Computed values

Calculations on a sheet of orthorhombic BiSbSe3 (Pmn2_1, #31) (thickness of 2 layers) with HSE06+D3(BJ) yield a computed smallest direct gap of 1.471 eV and a hole mass (harmonic mean over directions) of 0.686 m_e.

With r²SCAN, we obtain for a neutral Sc antisite on the In site (Sc_In) (site 3 of 3) in orthorhombic Sc2In3AlN6 (Pmm2, #25) (48-atom supercell) a mean outward shift of the defect site's first shell of neighbours of -0.049 Å and a largest shift of a host atom of 0.064 Å.

With PET-OMAD-S+D3(BJ) (machine-learned potential), we obtain for tetragonal BaGaAlSe4 (P4/nbm, #125) a volume of 26.6 Å³ per atom.

With r²SCAN+D3(BJ)-ATM, we obtain for a (001) slab of orthorhombic RhPt3In (Cmcm, #63) (thickness t = 7.9 Å) a work function of 5.07 eV.

With PBEsol, we obtain for a (010) slab of orthorhombic zinc germanium dinitride (thickness t = 6.4 Å) a surface energy of 1.80 J/m².

Calculations on YFeCrSi2 (I-4m2) with PET-OMat-S (machine-learned potential) yield a shear modulus (Hill average) of 66.89 GPa, a Young's modulus (Hill average) of 169.4 GPa, an elastic constant C11 of 184.7 GPa, an elastic constant C12 of 87.63 GPa, an elastic constant C13 of 88.67 GPa and an elastic constant C33 of 186.5 GPa.

Calculations on a (110) slab of orthorhombic ordered HgSe0.5Te0.5 (Pmn2_1, #31) (thickness t = 8.0 Å) with PBEsol yield a computed band gap of 1.09 eV.

With PBEsol, we obtain for Au-site Cd (Cd_Au) in tetragonal BaMgAu2Ga (I-4m2, #119) (on 1 of 10 sublattice sites) a density of states within about 0.4 eV of the Fermi level of 0.552 states/eV per atom.

With MGGAC, we obtain for HfTiW2As4 (Cm) a density of states within about 0.4 eV of the Fermi level of 0.376 states/eV per atom.

Calculations on a (010) slab of monoclinic InAl2As3 (Cc, #9) (thickness t = 6.2 Å) with SOGGA yield an ionization energy of 5.15 eV.

With DD-RSH-CAM, we obtain for O-site C (C_O) in rhombohedral MgLa2GeO6 (R-3, #148) (8.33% C doping) a computed widest gap near the Fermi level of 2.719 eV, a computed gap between filled and empty levels of 2.719 eV, a net spin moment of the cell of 2 μB and a largest spin moment on one atom of 1.061 μB.

Calculations on a (10-11) slab of rhombohedral Co5Te6 (R-3, #148) (thickness t = 10.8 Å) with MACE-MPA-0 (machine-learned potential) yield a surface energy of 0.51 J/m².

Calculations on orthorhombic MgHf5Ir6 (Immm, #71) with PET-OMat-S (machine-learned potential) yield a bulk modulus of 187 GPa.

With PET-OMat-S (machine-learned potential), we obtain for orthorhombic MnFe2Ni4Ga (Amm2, #38) a volume of 11.4 Å³ per atom.

With r²SCAN, we obtain for Bi substituting for Ge in Sc3GeS2 (P-3m1) (1 in 4) a substitution energy of 0.80 eV.

With HSE06, we obtain for a neutral Hf-on-Ti antisite in HfNbTi2O8 (Immm) (36-atom cell) a density of states within about 0.4 eV of the Fermi level of 0.086 states/eV per atom, a spin polarisation near the Fermi level of 80.98 %, a net spin moment of the cell of 3 μB and a largest spin moment on one atom of 0.579 μB.

Calculations on SnSeTe (C2) with PBEsol yield a formation energy of -0.17 eV per atom.

Calculations on Ni substituting for Au (8-fold site) in Sr3Au9Ag2 (C2/m) (1 in 18) with r²SCAN+rVV10 yield a density of states within about 0.4 eV of the Fermi level of 0.318 states/eV per atom.

Calculations on a (100) slab of orthorhombic GeSiCSn (Pmm2, #25) (thickness t = 12.6 Å) with r²SCAN+SOC yield a work function of 4.78 eV.

With r²SCAN+rVV10, we obtain for monoclinic FeCo4Pd3Pt3Cu (Pm, #6) a density of states within about 0.4 eV of the Fermi level of 0.715 states/eV per atom, a spin polarisation near the Fermi level of -59.56 % and a largest spin moment on one atom of 3.366 μB.

When MgTiO3 (geikielite, R-3) is measured, the band gap is 3.7 eV. With TPSSh, we obtain for orthorhombic perovskite MgTiO3 (Pnma) a computed band gap of 3.46 eV.

Calculations on Zr substituting for Cd in wurtzite CdTe (P63mc) (1 in 18) with r²SCAN+rVV10 (remark: doubtful: the moment doesn't fit the electron count, so bands are partly filled on this k-mesh) yield a net spin moment of the cell of 1.75 μB and a largest spin moment on one atom of 1.079 μB.

Experiment gives UN2 (Fm-3m) a = 5.31 Å (CaF2 type, X-ray diffraction). Calculations on cubic UN2 (uranium dinitride) (Fm-3m, #225) with PBEsol yield a lattice constant a of 5.225 Å.

Calculations on a (110) film of SrTiF6 (strontium fluorotitanate) (thickness: approx. 9 Å, indexing: ordered cell) with r²SCAN yield an electron affinity of 4.80 eV.

With r²SCAN+rVV10, we obtain for the (11-20) surface of NaMgCuF6 (P312) (5.1 Å film) (remark: doubtful: the run may have ended in a false, metastable or unconverged electronic or spin state) a largest spin moment on one atom of 0.066 μB.

With r²SCAN+SOC, we obtain for As substituting for N in Sr2RhPtN (P4/mmm) (1 in 6) a density of states within about 0.4 eV of the Fermi level of 0.433 states/eV per atom.

Calculations on a (001) slab of monoclinic CoTi2S4 (C2/m, #12) (thickness t = 10.2 Å) with LDA (remark: doubtful: it includes the strain energy of another functional's geometry) yield a surface energy of 1.83 J/m².

With rMS-RPBEl, we obtain for CdSnTe2 (P4/mmm) a volume of 29.9 Å³ per atom.

With DD-r²SCANH, we obtain for O-site N (N_O) (site 2 of 2) in orthorhombic Mn3B2O6 (Pnnm, #58) (on 1 of 24 sublattice sites) (remark: not the ground state) a computed widest gap near the Fermi level of 2.988 eV, a computed gap between filled and empty levels of 2.988 eV, a net spin moment of the cell of 59 μB and a largest spin moment on one atom of 4.493 μB.

With r²SCAN+SOC, we obtain for cubic IrGe2 (Fm-3m, #225) (remark: doubtful: it includes the strain energy of another functional's geometry) a formation energy of -0.21 eV per atom.

With HSE06, we obtain for SnHfSi2O7 (C2) a lattice constant a of 7.015 Å, a lattice constant b of 8.720 Å, a lattice constant c of 4.663 Å and a β of the conventional cell of 100.7 °.

In experiments on GaTaO4 (P2/c), the band gap is 4.61 eV (powder, diffuse reflectance). Calculations on orthorhombic GaTaO4 (gallium orthotantalate) (Cmmm, #65) with r²SCAN+D3(BJ)-ATM yield a computed widest gap near the Fermi level of 2.544 eV and a computed gap between filled and empty levels of 2.544 eV.